Simulation summary

Experimentally, Ba0.6Sr0.4TiO3 (alloy, Pm-3m) has an optical gap of 3.1 eV (ceramic, UV-vis absorption). When Ba3Sr2Ti5O15 (C2/m, monoclinic) (at the r2SCAN geometry) is calculated with G0W0 and the Bethe-Salpeter equation, for the lowest exciton, which may be dark or indirect (remark: estimated for the indirect exciton, with the direct one at 3.02 eV), the calculated optical gap is 2.91 eV.
In the lab, ThOTe (P4/nmm) shows an optical gap of 1.45 eV (at an unstated temperature, by optical absorption, on a single crystal). We ran G0W0 and the Wannier-Mott model, for the lowest exciton, which may be dark or indirect on thorium oxytelluride (P4/nmm, tetragonal) (at the r2SCAN geometry) (remark: it relaxed far from the starting structure; with the binding by the Wannier–Mott model) and found that its calculated optical gap is 1.75 eV.